We ran PBEsol on ZnPb4Se5 (I-4m2, No. 119) and found that its volume per atom is 34.6 Å^3/atom.

We ran PBEsol on Sn3Si4C5Ge2 (Cm, No. 8) (under biaxial strain of -0.8% in the (001) plane) and found that its volume per atom is 14.9 Å^3/atom.

In experiments on ScMn4Al8 (I4/mmm), the volume is 14.99 Å³/atom (diffraction). We ran PBEsol on ScMn4Al8 (I4/mmm) and found that its volume per atom is 14.0 Å^3/atom.

We ran PET-OMat-S (machine-learned potential) on Sn3Ge2SiN8 (C2/m) (-1% uniaxial strain along [001]) and found that its volume per atom is 11.5 Å^3/atom.

When unstrained KHF2 (I4/mcm) is measured, the volume is 13.68 Å³/atom (diffraction). We ran PBEsol on tetragonal potassium acid fluoride (uniaxial [110] strain of -0.75%) and found that its volume per atom is 13.3 Å^3/atom.

We ran GFN1-xTB (tight binding) on GeSi5N8 (Pm, No. 6) (uniaxial [001] strain of +1.2%) and found that its volume per atom is 11.6 Å^3/atom.

We ran PBEsol on LaAuAl3 (I4mm) and found that its volume per atom is 20.4 Å^3/atom.

When La2AlRuS6 (P4/mmm) is calculated with LDA, the volume per atom is 19.2 Å^3/atom.

When Fe2PBr (R3m, No. 160) is calculated with PBEsol, the volume per atom is 17.7 Å^3/atom.

When Rh2O3 (R-3c) (-0.8% biaxial strain in the (0001) plane) is calculated with SevenNet-0+D3(BJ) (machine-learned potential), the volume per atom is 10.8 Å^3/atom.

When AlB3N4 (Imm2, No. 44) is calculated with PBE+D3(BJ), the volume per atom is 9.9 Å^3/atom.

When WFeB8 (C2/m, No. 12) is calculated with PET-OMat-S (machine-learned potential), the volume per atom is 8.0 Å^3/atom.

When unstrained Ca5Ga2As6 (Pbam) is measured, the volume is 23.90 Å³/atom (diffraction). When Ca5Ga2As6 (Pbam, No. 55) (under biaxial strain of -2.4% in the (100) plane) is calculated with r2SCAN, the volume per atom is 23.1 Å^3/atom.

We ran MACE-MPA-0 (machine-learned potential) on CaBe2Ge2-type SrPt2As2 (under biaxial strain of -3% in the (001) plane) and found that its volume per atom is 20.0 Å^3/atom.

When NbWO4 (Cmmm, No. 65) (pressure: 2 GPa) is calculated with PBE, the volume per atom is 11.5 Å^3/atom.

When Ta4VC5 (R-3m, No. 166) is calculated with PET-OMat-S (machine-learned potential), the volume per atom is 10.8 Å^3/atom.

When Lu2ScAlO6 (I4/m, No. 87) (pressure: 3 GPa) is calculated with r2SCAN, the volume per atom is 10.8 Å^3/atom.

When Sc2InGaO6 (R3) (+1% biaxial strain in the (0001) plane) is calculated with r2SCAN, the volume per atom is 11.6 Å^3/atom.

When Ta2NbAl9 (Fmmm, No. 69) is calculated with PBEsol, the volume per atom is 15.8 Å^3/atom.

When MnAlSn (P4/nmm) is calculated with SevenNet-l3i5 (machine-learned potential), the volume per atom is 17.1 Å^3/atom.

When Nb6PbGe (P-6m2, No. 187) is calculated with SevenNet-0 (machine-learned potential), the volume per atom is 18.5 Å^3/atom.

We ran WC on HfSnO4 (Cmmm, No. 65) and found that its volume per atom is 12.5 Å^3/atom.

When Co2NiAg (R3m, No. 160) is calculated with PBEsol, the volume per atom is 12.1 Å^3/atom.

We ran PBEsol on Mg3Zn2CdO6 (P31m, No. 157) and found that its volume per atom is 12.5 Å^3/atom.